Measurements on CaClF (P4/nmm) find a volume of 17.23 Å³/atom (diffraction).
Task: estimate the DFT-PBE result for rorisite (CaClF) in P4/nmm.
Answer: mean atomic volume 17.7 Å³/atom

Task: estimate the r2SCAN+U result for NaFe2OF5 in Imm2.
Answer: mean atomic volume 12.6 Å³/atom

Q: What does r2SCAN+rVV10 give for RbCdAs in P-6m2?
A: The mean atomic volume is 31.8 Å³/atom.

Q: What does DFT-PBEsol give for ScCoH6 in F-43m?
A: The mean atomic volume is 7.3 Å³/atom.